Ca2P2O7·H2O (P21/c): calculated and measured properties

Volume
- calculated, r2SCAN meta-GGA: 11.6 Å³/atom
- expt.: 12.40 Å³/atom (180 K, diffraction)